At the r2SCAN+D3(BJ) level, ZrTi2S4Se2 (space group #156) (ε_biax = +0.5% in the (0001) plane) (remark: without LO-TO splitting) shows a highest zone-center phonon of 359 cm-1.
At the rVV10 level, AlAuSe2 (space group #49) shows an electron effective mass of 0.32 m_e.
At the r²SCAN level, GaInSe3 (space group #9) shows an electron effective mass of 0.17 m_e.
According to r²SCAN, AlGaAg2O4 (space group #187) has an electron effective mass of 0.47 m_e.
When WSe2 (P63/mmc) is measured, the thermal conductivity is 2.2 W/(m K) (along c, 295 K, time-domain thermoreflectance). According to r2SCAN+D3(BJ), 2H-WSe2 (remark: doubtful) has a lattice thermal conductivity along the c axis at 300 K of 3.044 W/(m K).
At the r2SCAN+D3(BJ) level, VNO2F6 (space group Cmmm) (at 3 GPa) shows a lattice constant a of 6.594 Å, a lattice constant c of 5.320 Å, a density of 3.166 g/cm³ and a mean distance to the nearest neighbour of 1.576 Å.
According to r2SCAN+rVV10, PbGe3O8 (space group #65) has an electron effective mass of 0.18 m_e.
At the revTPSS level, C40 TaSi2 shows a density of states within about 0.2 eV of the Fermi level of 0.354 states/eV per atom.